monoclinic ZrTaSn$_{2}$S$_{8}$ (P2/m), +2.4% equibiaxial strain in (100)
functional: r²SCAN+D3(BJ)
longest distance from Ta to its first shell of neighbours: 2.505 Å
strain normal to the (100) plane: -2.261 %

fluorite-type PtAl2 (Fm-3m), -1% uniaxial strain along [111]
functional: DFT-HSE06
computed band gap: 0.0 eV
experiment: unstrained PtAl2 (Fm-3m): band gap 0 eV (a metal, no gap)

tetragonal Nb$_{2}$Fe$_{2}$In (P4/mbm)
functional: MACE-MPA-0 (machine-learned potential)
lowest optical phonon at the zone centre (negative if imaginary): 66.54 cm⁻¹

Ba2CuNi3P8 (P-4m2), -3.6% uniaxial strain along [110], other dimensions held
functional: DFT-r2SCAN
density of states within about 0.4 eV of the Fermi level: 0.309 states/eV per atom
energy relative to the unstrained cell: 12.89 meV/atom
uniaxial stress, positive in tension: -6.580 GPa

tetragonal ZrHf$_{4}$Co (P4/mmm), uniaxial strain ε = -1.2% along [001]
functional: PBEsol+DMFT
largest lasting moment of a d shell in the paramagnet: 0.399 μB
largest instantaneous moment of a d shell: 1.470 μB
mass enhancement of the quasiparticles: 1.175

tetragonal Ta$_{8}$Ru (I4/mmm), -1.5% equibiaxial strain in (100)
functional: DFT-PBEsol
volume: 17 Å³/atom

rhombohedral Mg$_{2}$InSbO$_{6}$ (R3)
functional: DFT-HSE06
volume: 11 Å³/atom

rhombohedral HfNb$_{3}$Mo$_{3}$Al (R3)
functional: DFT (LDA)
computed band gap: 0.0 eV

tetragonal ZrTiSn$_{2}$Se$_{2}$ (P4mm), at 2 GPa
functional: DFT-r2SCAN
change in volume: -1.948 %

tetragonal TiFePt$_{2}$ (I4/mmm)
functional: optB86b-vdW
energy of formation: -0.7 eV/atom

orthorhombic SrV$_{10}$O$_{15}$ (Cmce), uniaxial strain ε = +3% along [010]
functional: DFT-PBEsol
lattice constant a: 11.30 Å
lattice constant b: 9.816 Å
lattice constant c: 9.177 Å
density: 5.463 g/cm³
mean distance to the nearest neighbour: 1.958 Å
shortest distance from O to its first shell of neighbours: 1.877 Å
experiment: SrV10O15 (Cmce): a = 11.574, b = 9.915, c = 9.324 Å (diffraction, on the paper's own axes)

HfMnGaC (P-6m2), spins ferromagnetic
functional: DFT (LDA)
net moment: 0.2 μB/atom

tetragonal SrMg$_{4}$Ag$_{5}$ (P4/mmm)
functional: DFT-HSE06
volume: 21 Å³/atom

BeAg2SnSe4 (I-4)
functional: DFT-PBEsol
volume: 24 Å³/atom

orthorhombic Cu$_{2}$HgGeSe$_{2}$Te$_{2}$ (Amm2)
functional: SG4
remark: doubtful: it includes the strain energy of another functional's geometry
energy relative to the Fmm2 order: 1.591 meV/atom

cubic Au$_{2}$PdAg (Fm$\bar{3}$m)
functional: DFT-PBEsol
density of states within about 0.2 eV of the Fermi level: 0.281 states/eV per atom
mean Fermi velocity: 9.439 10⁵ m/s
elastic constant C11: 151.4 GPa
elastic constant C12: 165.7 GPa
elastic constant C44: 87.26 GPa

monoclinic KAgO$_{2}$ (C2/m)
functional: vdW-DF2
energy of formation: -1.0 eV/atom

monoclinic CoPd$_{2}$NiSi$_{4}$ (Pm)
functional: DFT-r2SCAN
energy of formation: -0.5 eV/atom

trigonal Ta$_{4}$V$_{6}$GeSi (P$\bar{3}$m1), +1% equibiaxial strain in (0001)
functional: PET-OMAD-S (machine-learned potential)
energy relative to the unstrained cell: 2.517 meV/atom
mean in-plane stress, positive in tension: 2.716 GPa

CaRuN3 (Cmcm)
functional: DFT-r2SCAN
density of states within about 0.2 eV of the Fermi level: 0.432 states/eV per atom

delafossite CuInO$_{2}$, +1.5% shear, axes [1$\bar{1}$00] and [11$\bar{2}$0]
functional: HLE16
mean electron mass: 0.41 m_e

rhombohedral SrHgS$_{2}$O$_{8}$ (R$\bar{3}$)
functional: r²SCAN+rVV10
computed band gap: 3.4 eV

CdBr$_{2}$, two-dimensional structure
functional: DFT-HSE06
computed smallest direct gap: 4.289 eV

NOF (P212121)
functional: rVV10
density: 2.007 g/cm³
mean distance to the nearest neighbour: 1.357 Å
experiment: NOF (solid): density 1.719 g/cm³ (solid, below melting point)